Calculated properties

When gamma-TeO<sub>2</sub> ((001) biaxial strain, ε = -1.5%) is calculated with DFT (PBE), the volume is 16.5 Å³ per atom. Measurements on unstrained TeO2 (P212121) find a volume of 15.23 Å³/atom (diffraction).
We ran PW91 on Y<sub>2</sub>HfTiO<sub>7</sub> (space group Cm) (remark: doubtful: it includes the strain energy of another functional's geometry) and found that its formation energy is -3.54 eV per atom.
We ran LAK on Sm2TiAlO6 (space group R-3) and found that its net magnetic moment is 1.10 μB per atom.
We ran r2SCAN meta-GGA on ZrRuP (space group Pnma) (+0.5% uniaxial strain along [001]) and found that its longest distance from P to its first shell of neighbours is 2.763 Å and its mean transverse strain is -0.141 %.
When ordered Y<sub>2</sub>Ga<sub>0.5</sub>Al<sub>0.5</sub>As<sub>3</sub> (space group P3m1) is calculated with DFT (PBEsol), the formation energy is -0.70 eV per atom.
We ran DFT (PBE) on BaAlSiH (space group P3m1) (+3% biaxial strain parallel to (10-10), zero out-of-plane strain) and found that its computed smallest direct gap is 1.046 eV.
When naquite (FeSi) ((111) biaxial strain, ε = +2%) is calculated with DFT (PBEsol), the energy relative to the unstrained cell is 12.79 meV/atom and the mean in-plane stress, positive in tension is 9.334 GPa.
We ran DFT (PBEsol) on elpasolite (K<sub>2</sub>NaAlF<sub>6</sub>) ((110) biaxial strain, ε = +3%) and found that its lowest optical phonon at the zone centre (negative if imaginary) is 22.36 cm⁻¹, its mean electronic relative permittivity is 1.991 and its long-wavelength refractive index (mean over directions) is 1.411. Experiment gives unstrained K2NaAlF6 (Fm-3m) a refractive index of 1.376 (at 589 nm).
We ran DFT (PBE) on rock-salt HfN (space group Fm-3m) and found that its density of states within about 0.2 eV of the Fermi level is 0.310 states/eV per atom, its mean Fermi velocity is 10.70 10⁵ m/s, its shear modulus (Hill average) is 160.0 GPa, its Young's modulus (Hill average) is 401.3 GPa, its elastic constant C11 is 594.1 GPa and its elastic constant C12 is 110.6 GPa. In experiments on it, the shear modulus is 141 GPa (isotropic average), the Young's modulus is 420 GPa (ceramic, 298 K, 5% porosity), the C11 is 679 GPa (rock salt) and the C12 is 119 GPa (rock salt).
When ZrW<sub>2</sub>NbC<sub>4</sub> (space group Pmm2) (at a pressure of 5 GPa) is calculated with LAK, the density of states within about 0.2 eV of the Fermi level is 0.510 states/eV per atom.
We ran DFT-LDA on AgTl (space group P4/mmm) (lattice fixed to that of AgCd) and found that its mean distance to the nearest neighbour is 2.852 Å and its mean distance from the Tl site to its 12 nearest neighbours is 2.920 Å.
We ran DFT (PBE) on Nb<sub>2</sub>O<sub>5</sub> (space group I4/mmm) (remark: doubtful: it includes the strain energy of another functional's geometry) and found that its energy relative to the Pmmn structure is 105.5 meV/atom.
We ran DFT (PBEsol) on MoGeSi (space group I4mm) ((001) biaxial strain, ε = -2%) and found that its lattice constant a is 3.181 Å, its lattice constant c is 8.090 Å, its density is 7.979 g/cm³, its mean distance to the nearest neighbour is 2.601 Å, its shortest distance from Si to its first shell of neighbours is 2.585 Å and its longest distance from Si to its first shell of neighbours is 2.770 Å.
We ran DFT (PBE) on Sb<sub>2</sub>GaP<sub>3</sub> (space group Imm2) (lattice fixed to that of In<sub>2</sub>GaP<sub>3</sub>) and found that its density of states within about 0.2 eV of the Fermi level is 0.500 states/eV per atom.
We ran HSE06@PBE on Sr2BiTaO6 (space group Pmm2) and found that its computed smallest direct gap is 3.336 eV.
We ran MACE-MPA-0 (machine-learned potential) on CdZnSn2O6 (space group R3) (remark: without LO-TO splitting) and found that its highest zone-center phonon frequency is 585 cm⁻¹.